First-principles data

| crystal | symmetry | system | method | remark | V/N [Å3/atom] | experiment |
|---|---|---|---|---|---|---|
| AgNaSn2Br6 | R3 | - | HSE | - | 34.8 | - |
| HgTeSeS | C2/m | - | r²SCAN+D3(BJ) | - | 26.2 | - |
| Cd2Si2P3Sb | C2 | - | r²SCAN+rVV10 | - | 23.0 | - |
| LiAgSr2As2 | P-4m2 | - | SOGGA | - | 23.0 | - |
| cubic perovskite CsYbCl3 | Pm-3m | - | BLYP+D3(BJ) | - | 31.8 | - |
| Ruddlesden-Popper Sr2TiO4 | - | biaxially strained by +1% in the (110) plane | r²SCAN | - | 13.9 | unstrained Sr2TiO4 (I4/mmm): volume = 13.58 Å³/atom (diffraction) |
| Sc3S4 | I4/mmm | biaxially strained by +1.6% in the (100) plane | HSE | - | 20.1 | - |
| Ca2ZnAs2 | Cmc2_1 | - | SevenNet-0 (machine-learned potential) | - | 24.2 | - |
| SrPtZn | P63/mmc | - | SevenNet-l3i5 (machine-learned potential) | - | 23.8 | - |
| smithsonite (ZnCO3) | - | at 4.5 GPa | r²SCAN | - | 9.0 | ZnCO3 (R-3c) at ambient pressure: volume = 9.39 Å³/atom (diffraction) |
| RbCsMgBrCl3 | I4mm | - | GGA-PBEsol | - | 30.5 | - |
| Cu6SnWSe4S4 | Imm2 | - | r²SCAN+SOC | - | 21.1 | - |
| ScAg2Si2 | I4/mmm | - | GGA-PBEsol | - | 17.0 | - |
| MoGaSb | I4mm | - | r²SCAN | - | 17.2 | - |
| Pb3MgSe2Te2 | R3m | - | GGA-PBEsol | - | 28.9 | - |
| HgMoO4 | C2/c | biaxially strained by +2.4% in the (100) plane | r²SCAN | - | 14.2 | unstrained HgMoO4 (C2/c): volume = 13.58 Å³/atom (diffraction) |
| TlPbTeI | R3m | - | vdW-DF-cx | - | 37.3 | - |
| MgNiO2 | I4_1/amd | - | HSE | not the ground state | 9.2 | - |
| W3TiC2Si2 | P3m1 | - | PET-OMat-S (machine-learned potential) | - | 12.9 | - |
| AlB2As2Sb | P3m1 | - | PET-OMat-S (machine-learned potential) | - | 18.7 | - |
| RuNi3 | I4/mmm | - | r²SCAN | - | 11.2 | - |
| Al5AsSb4 | R3m | +1% uniaxial strain along [1-100] | GGA-PBEsol | - | 28.0 | - |
| cubic perovskite RbMgCl3 | - | biaxially strained by +0.5% in the (110) plane | HSE | - | 25.6 | unstrained RbMgCl3 (P63/mmc): volume = 25.54 Å³/atom (diffraction) |
| GeSiC2 | P-4m2 | at 5 GPa | MACE-MPA-0+D3(BJ) (machine-learned potential) | - | 10.9 | - |